Lattice constant c: theory against experiment

TlSbTe2 (R-3m). Calculations give 22.98 Å with DFT-PBEsol, 23.83 Å with DFT-PBE and 23.74 Å with DFT-r2SCAN. In the lab it is 23.303 Å (diffraction).

FeGe2 (I4/mcm). Calculations give 4.909 Å with DFT-r2SCAN, 4.956 Å with DFT-HSE06, 4.872 Å with HSE06+D3, 4.881 Å with DFT-PBEsol and 4.949 Å with PBE0. In the lab it is 4.94 Å (tetragonal), 5.001 Å (C16 type), 4.951 Å (CuAl2 type) and 4.936 Å (4.2 K, neutron powder diffraction).

CaAgBi (P63mc). Calculations give 7.837 Å with DFT-r2SCAN. Measurements give 7.826 Å (powder XRD).

Hf2Hg (I4/mmm). Calculations give 11.59 Å with DFT-PBEsol. Experiment gives 11.496 Å (MoSi2 type).